First-principles data

Q: What does r2SCAN give for orthorhombic Ta3SiP3 in Imm2, #44 (without spin polarization)?
A: The atomic volume is 16.3 Å3/atom.

Q: What does r2SCAN+U give for Na2Ni3O7 in P63/m?
A: The atomic volume is 10.7 Å3/atom.

Task: estimate the r2SCAN result for ilmenite-type MgGeO3 in R-3, #148.
Answer: bulk modulus B 188 GPa
In experiments on it, the bulk modulus is 187 GPa (ilmenite structure, isothermal, pressure derivative assumed 4, static compression).

Q: What does a search for surface states (r2SCAN) give for monoclinic SrSO4 in P2_1/c, #14 (remark: may differ on a face or cut of like energy)?
A: The calculated surface Eg with a semi-local functional is 6.45 eV.

Task: estimate the r2SCAN+U+rVV10 result for rhombohedral Co2TcO4(OH)3 in R-3, #148.
Answer: bulk modulus B 49 GPa

Q: What does r2SCAN give for triclinic Lu4Hf3O12 in P-1, #2?
A: The theoretical density is 9.94 g/cc, the formation energy ΔEcp relative to the most competing phases is -15 meV atom⁻¹ and the E_coh is 7.56 eV atom⁻¹.

Task: estimate the HSE06+D3 result for WBSe3 in R3m.
Answer: atomic volume 17.6 Å3/atom

Task: estimate the r2SCAN+U result for monoclinic Mg9V2O12 in C2/m, #12.
Answer: shear modulus 122 GPa and elastic modulus (E) 293 GPa

Q: What does r2SCAN+rVV10 give for hexagonal ThCo(10-11) surface in P6_3/mmc, #194 (without spin polarization)?
A: The work function Φ is 3.59 eV.

Task: estimate the HSE06 result for orthorhombic BeSiAs2 in Pca2_1, #29.
Answer: enthalpy of formation -0.29 eV atom⁻¹

Task: estimate the r2SCAN result for Li8BaPt4 in I4/mmm.
Answer: atomic volume 16.8 Å3/atom

Task: estimate the r2SCAN+rVV10 result for trigonal CaMg4Bi2Te2 in P-3m1, #164.
Answer: bulk modulus B 28 GPa

Q: What does r2SCAN+rVV10 give for RbMgF3 in Cmcm?
A: The shear modulus is 26 GPa and the elastic modulus (E) is 69 GPa.

Q: What does a Pourbaix diagram (r2SCAN, with tabulated energies of ions and oxides) give for cubic Yb6Cu22Zn in Fm-3m, #225 (pH: 7)?
A: The Gibbs free energy relative to the stable Pourbaix phases at 0 V and pH 7 is 1.06 eV atom⁻¹, the fraction of non-O, non-H atoms dissolved or released as gas at pH 7 and 0 V is 24 % and the V(O-containing solid products)/V(parent) at pH 7, E = 0 V is 0.0.

Q: What does HSE06 give for orthorhombic BaSrCa5Bi2SiO6 in Amm2, #38?
A: The calculated bandgap energy is 1.43 eV.

Q: What does r2SCAN+rVV10 give for monoclinic As2Se2S(100) surface in C2/m, #12?
A: The specific surface energy is 0.19 J/m².